GGA-PBEsol run on triclinic Ge2HfSiN4O2 (P1, triclinic) finished: volume = 14.7 Å³ per atom
r²SCAN run on orthorhombic Zn5S2Se2Te (Imm2, orthorhombic) finished: volume = 22.5 Å³ per atom
r²SCAN+rVV10 run on orthorhombic carbon (Fmmm, orthorhombic) finished: volume = 8.8 Å³ per atom; vs experimental value: volume = 8.74 Å³/atom (diffraction)
MACE-MPA-0 (machine-learned potential) run on orthorhombic Ni3Sn (Pmmn, orthorhombic) finished: volume = 12.9 Å³ per atom; vs experimental value: Ni3Sn (Fm-3m): volume = 13.37 Å³/atom (diffraction)
SevenNet-0 (machine-learned potential) run on monoclinic YInAlN3 (Cm, monoclinic) finished: volume = 14.8 Å³ per atom
GGA-PBE run on RbSnBr3 (R-3m) finished: volume = 40.4 Å³ per atom
GGA-PBE run on Ga2NAs (P3m1) finished: volume = 17.4 Å³ per atom
PET-OMat-S+D3(BJ) (machine-learned potential) run on PbSb2O6-type strontium metaantimonate (P-31m, trigonal) finished: volume = 14.7 Å³ per atom; vs experimental value: volume = 14.35 Å³/atom (294 K, diffraction)
WC run on hexagonal titanium dioxide (P6_222, hexagonal) finished: volume = 19.7 Å³ per atom; vs experimental value: TiO2 (P42/mnm): volume = 10.39 Å³/atom (300 K, diffraction)
PBE+D3(BJ) run on monoclinic bismuth(III) selenide (C2/m, monoclinic) finished: volume = 28.2 Å³ per atom; vs experimental value: Bi2Se3 (R-3m): volume = 28.38 Å³/atom (diffraction)
DFT-LDA run on rhombohedral Mg2HfZrO6 (R3, rhombohedral) finished: volume = 11.2 Å³ per atom
PBE+D4 run on NaO3Br (P213) finished: volume = 15.5 Å³ per atom; vs experimental value: volume = 15.09 Å³/atom (diffraction)
bond-order (force field) run on tetragonal ordered CdSe0.8Te0.2 (I-4m2, tetragonal) finished: volume = 28.7 Å³ per atom
PBE+D3(BJ) run on monoclinic ordered WSe1.5S0.5 (Cm, monoclinic) finished: volume = 19.3 Å³ per atom
DFT-LDA run on tetragonal Si2CGe (I-42d, tetragonal) finished: volume = 14.4 Å³ per atom
SevenNet-l3i5 (machine-learned potential) run on wurtzite aluminum arsenide finished: volume = 23.5 Å³ per atom; vs experimental value: AlAs (F-43m): volume = 22.67 Å³/atom (diffraction)
MACE-MPA-0 (machine-learned potential) run on tetragonal MgCd2ZnSe4 (I-4, tetragonal) finished: volume = 27.7 Å³ per atom
SevenNet-l3i5+D3(BJ) (machine-learned potential) run on Bi4Se5S (Pm) finished: volume = 27.8 Å³ per atom
SevenNet-l3i5 (machine-learned potential) run on hexagonal ordered Ta0.25Nb0.75N (P-6m2, hexagonal) finished: volume = 10.9 Å³ per atom
GGA-PBEsol run on tetragonal lanthanum copper oxyselenide (P4/nmm, tetragonal) finished: volume = 17.4 Å³ per atom; vs experimental value: volume = 18.19 Å³/atom (diffraction)
PET-OMat-S+D3(BJ) (machine-learned potential) run on Bi4AsTeSe3Br (Cm) finished: volume = 29.8 Å³ per atom
r²SCAN run on tetragonal K4IBr2Cl (I4/mmm, tetragonal) finished: volume = 32.7 Å³ per atom
GGA-PBEsol run on rhombohedral InAlO3 (R3c, rhombohedral) finished: volume = 10.2 Å³ per atom
GGA-PBEsol run on triclinic Ta4Nb2C2N (P1, triclinic) finished: volume = 13.5 Å³ per atom